| Compound | Symmetry | Case | Theory | Remark | Result | experimental value |
|---|---|---|---|---|---|---|
| Cu | Fm-3m | - | DFT-r2SCAN | - | density of states within about 0.2 eV of the Fermi level 0.285 states/eV per atom; mean Fermi velocity 11.41 10⁵ m/s; Drude plasma energy (mean over directions) 9.268 eV; resistivity times mean free path, ρλ (mean over directions) 6.574 10⁻¹⁶ Ω m² | plasma energy 8.4 eV (300 K, infrared Drude fit) |
| rock salt barium sulfide | Fm-3m | - | PBE+D3(BJ) | - | theoretical smallest direct gap 2.443 eV | smallest direct gap 3.94 eV (NaCl structure, 2 K, at X) |
| KAg₃Br₄ | Pm-3m | - | HSE06@PBE | - | theoretical band gap 2.1 eV | - |
| hawleyite (cadmium sulfide) | - | - | DFT-PBEsol | - | theoretical smallest direct gap 0.971 eV | band gap 2.4 eV (zincblende, 300 K, direct) |
| CuAl₃ | Cmmm | - | PET-OMAD-S (machine-learned potential) | - | bulk modulus 91 GPa | - |
| CuRh | P4/mmm | - | DFT-PBEsol | - | density of states within about 0.4 eV of the Fermi level 1.444 states/eV per atom; shear modulus (Hill average) 65.11 GPa; Young's modulus (Hill average) 177.8 GPa; highest zone-centre vibration of the computed cell 268.2 cm⁻¹; energy of mixing from Rh and Cu in the Fm-3m structure 164.8 meV/atom; Poisson's ratio (Hill average) 0.365 | - |
| α-lithium antimonide | - | - | PBE+D3(BJ) | - | hole mass (harmonic mean over directions) 0.428 m_e | - |
| YAuGe | P6₃mc | in the unit cell of LuAuGe | DFT-PBE | doubtful | density of states within about 0.2 eV of the Fermi level 0.146 states/eV per atom | - |
| In₂AlP₂As | I-4m2 | - | DFT-PBEsol | - | bulk modulus 69 GPa | - |
| Mg₂HgSeTe₂ | I-4m2 | - | DFT-PBEsol | - | bulk modulus 41 GPa | - |
| Li₂O (lithium oxide) | Fm-3m | applied [001]–[110] shear of +1.5% | GW (G0W0 from PBE) | - | theoretical band gap 7.3 eV | unstrained Li2O (Fm-3m): band gap 8.0 eV (single crystal) |
| AuAg2Sn | P-6m2 | - | vdW-DF-cx | - | volume 19 Å³ per atom | - |
| B2 TiOs | - | - | PET-OMat-S (machine-learned potential) | - | formation energy -0.7 eV per atom | - |
| ordered ZnS₀.₅Se₀.₅ | P-4m2 | under biaxial strain of +1.5% in the (001) plane | r2SCAN+D3(BJ) | - | energy relative to the unstrained cell 2.456 meV/atom; mean in-plane stress, positive in tension 1.286 GPa | - |
| cubic aluminum arsenide | - | under biaxial strain of +1.5% in the (110) plane | DFT-PBEsol | without LO-TO splitting | highest zone-center phonon 348 cm⁻¹ | unstrained AlAs (zinc blende, F-43m): highest zone-centre phonon 363 cm⁻¹ (Raman) |
| Li₂PtGa | F-43m | - | PET-OMAD-S (machine-learned potential) | without LO-TO splitting | highest zone-center phonon 427 cm⁻¹ | - |
| face-centered cubic lead | - | under 2 GPa | PET-OMAD-S (machine-learned potential) | - | longitudinal speed of sound in a polycrystal 2.283 km/s; transverse speed of sound in a polycrystal 0.911 km/s; elastic Debye temperature 100.4 K | Pb (Fm-3m) at ambient pressure: longitudinal speed of sound 1960 m/s (bulk material), transverse speed of sound 690 m/s (298 K, rolled), Debye temperature 88 K (approximate value) |
| Li₂CN₂ (lithium cyanamide) | I4/mmm | applied [100]–[001] shear of +3.6% | DFT (LDA) | - | energy relative to the unstrained cell 0.210 meV/atom; shear stress 0.166 GPa | - |
| zinc-blende ZnS | F-43m | - | DFT (LDA) | - | electron effective mass 0.17 electron masses | electron mass 0.34 m_e (cubic) |
| LiCu2Al | Fm-3m | on the lattice of LiAg2Al | DFT-r2SCAN | - | density of states within about 0.2 eV of the Fermi level 0.303 states/eV per atom; mean Fermi velocity 10.92 10⁵ m/s | - |
| Hf2CO | R-3m | - | optB88-vdW | - | density of states within about 0.2 eV of the Fermi level 0.270 states/eV per atom; mean Fermi velocity 6.939 10⁵ m/s | - |
| Hf₂TiSi₃ | P-3m1 | - | DFT-PBEsol | - | Drude plasma energy (mean over directions) 2.543 eV; Drude plasma energy (in the basal plane) 2.341 eV; Drude plasma energy (along c) 2.904 eV; resistivity times mean free path, ρλ (mean over directions) 41.30 10⁻¹⁶ Ω m²; resistivity times mean free path, ρλ (in the basal plane) 47.16 10⁻¹⁶ Ω m²; resistivity times mean free path, ρλ (along c) 33.08 10⁻¹⁶ Ω m² | - |
| wurtzite germanium carbide | P6₃mc | under 4.5 GPa | DFT-PBEsol | - | electron effective mass 0.33 electron masses | - |
| GaAl₂P₂Sb | Cm | - | DFT-PBEsol | - | shear modulus (Hill average) 40.22 GPa; Young's modulus (Hill average) 101.8 GPa; Poisson's ratio (Hill average) 0.266; Vickers hardness (empirical estimate) 6.074 GPa; longitudinal speed of sound in a polycrystal 5.828 km/s | - |
| Sr₂NH (strontium nitride hydride) | R-3m | +1.2% strain applied along the [11-20] axis | DFT-PBEsol | - | bulk modulus 43 GPa | - |
| ordered W₀.₅Mo₀.₅Ge₂ | P4/mmm | - | WC | - | formation energy -0.1 eV per atom | - |
| Ag | Fm-3m | - | DFT-PBEsol | - | volume 17 Å³ per atom | volume 17.06 Å³/atom (diffraction) |
| ordered Ga₀.₅Al₀.₅Sb | P-4m2 | under biaxial strain of +0.75% in the (001) plane | PET-OMat-S+D3(BJ) (machine-learned potential) | - | volume 29 Å³ per atom | - |
| Co₄HfZrSi₄ | Cmmm | - | PET-OMAD-S (machine-learned potential) | - | shear modulus (Hill average) 104.8 GPa; Young's modulus (Hill average) 264.6 GPa; highest zone-centre vibration of the computed cell 517.1 cm⁻¹; energy of mixing from Co2HfSi2 and Co2ZrSi2 in the I4/mmm structure 0.169 meV/atom; Poisson's ratio (Hill average) 0.262; longitudinal speed of sound in a polycrystal 6.433 km/s | - |
| TiS | P-6m2 | - | PET-OMAD-S (machine-learned potential) | - | volume 14 Å³ per atom | TiS (R-3m): volume 14.86 Å³/atom (diffraction) |
| vacancy-ordered double perovskite cesium tellurium bromide | - | - | DFT-r2SCAN | - | volume 38 Å³ per atom | volume 35.71 Å³/atom (diffraction) |
| erlichmanite (osmium disulfide) | - | - | SCAN | - | theoretical band gap 0.2 eV | optical gap 2.0 eV (298 K) |